DFT results

Crystal; Symmetry; Case; Functional; Remark; Result; experimental value
FePtPdNi; Pmmm; -; WC; -; magnetic moment per atom 1.16 Bohr magnetons per atom; -
Al2AsN; P4/mmm; -; DFT (LDA); without LO-TO splitting; maximum zone-center phonon frequency (no LO-TO splitting) 500 cm-1; -
Sb2Te3; R-3m; -; PBE+D3(BJ); -; bulk modulus B0 41 GPa; bulk modulus 40 GPa (equation of state with B' = 4.0)
InLi7O4; C2/m; -; SevenNet-0 (machine-learned potential); -; bulk modulus B0 41 GPa; -
Pb3S2Se; P-3m1; -; DFT-PBE; -; "elastic modulus C44 42.87 GPa; isotropic Poisson ratio (VRH) 0.252; polycrystalline longitudinal elastic wave velocity vl 3.480 km/s; isotropic aggregate VS 2.003 km/s; Debye temperature from elastic constants 218.1 K"; -
CoTa2O6; P42/mnm; moments aligned ferromagnetically; DFT-r2SCAN; -; magnetic moment per atom 0.33 Bohr magnetons per atom; -
BaAl2ZrO6; P21/m; -; PET-MAD-S 1.6 (machine-learned potential); -; volume 13.9 Å³ per atom; -
YSc2Al2N5; R-3m; -; DFT-PBE; -; conduction-band effective mass 0.31 mₑ; -
ZrPtSi; Pnma; -; DFT-PBE; -; volume 16.6 Å³ per atom; volume 16.17 Å³/atom (295 K, diffraction)
NbSiC2; P3m1; -; PET-OMat-S (machine-learned potential); -; bulk modulus B0 185 GPa; -
Zn2SSe; P-4m2; (001) biaxial strain, ε = +3%; HSE06@PBE; -; calculated lowest direct bandgap 2.319 eV; -
Li2MgPb; Fm-3m; with the lattice vectors of Li2CdPb; WC; -; calculated band-gap energy 0.00 eV; -
M'-YTaO4; -; (010) biaxial strain, ε = +1%; DFT-PBE; -; "mh* (harmonic average over directions) 1.992 mₑ; E_strained − E_unstrained 2.501 meV atom⁻¹; mean in-plane normal stress in the tension-positive convention 3.138 GPa"; -
Ga2SeS; P-6m2; -; DFT (LDA); -; volume 22.2 Å³ per atom; -
Zn2PI; R-3m; -; MACE-MPA-0 (machine-learned potential); -; volume 21.9 Å³ per atom; -
H2CdSnO4; Pm; -; DFT-PBEsol; -; average distance from the Sn site to its 6 nearest neighbors 2.101 Å; -
Pb2ZrSnO6; R3m; -; SevenNet-0 (machine-learned potential); -; volume 14.7 Å³ per atom; -
Si3CGe2; P3m1; (0001) biaxial strain, ε = -4.5%; DFT-PBE; -; DOS within ~0.2 eV of EF 0.248 states/eV per atom; -
In4AsN3; P-43m; +1.5% uniaxial deformation along [001], cell otherwise fixed; DFT-PBE; -; "E_strained − E_unstrained 1.406 meV atom⁻¹; applied uniaxial stress (σ > 0 for tension) 1.853 GPa"; -
Ruddlesden-Popper Sr2HfO4; I4/mmm; -2% uniaxial strain along [100]; DFT-PBE; -; "E_strained − E_unstrained 5.038 meV atom⁻¹; applied uniaxial stress (σ > 0 for tension) -5.189 GPa"; -
PbO; Pmn21; (010) plane strained biaxially by +1.6%, remaining dimensions unchanged; rev-vdW-DF2; -; "average nearest-neighbor distance 2.248 Å; minimum first-shell coordination distance d_min of Pb 2.248 Å; largest Pb–ligand distance in the first coordination shell 2.389 Å"; -
TaWMoSi6; Cm; -; DFT-PBEsol; -; DOS within ~0.2 eV of EF 0.254 states/eV per atom; -
ZrSi3O8; P3m1; -; DFT-HSE06; -; calculated band-gap energy 6.06 eV; -
wurtzite InSb; P63mc; -1% biaxial strain in the (0001) plane; DFT-PBEsol; -; "E_strained − E_unstrained 2.457 meV atom⁻¹; mean in-plane normal stress in the tension-positive convention -0.984 GPa"; -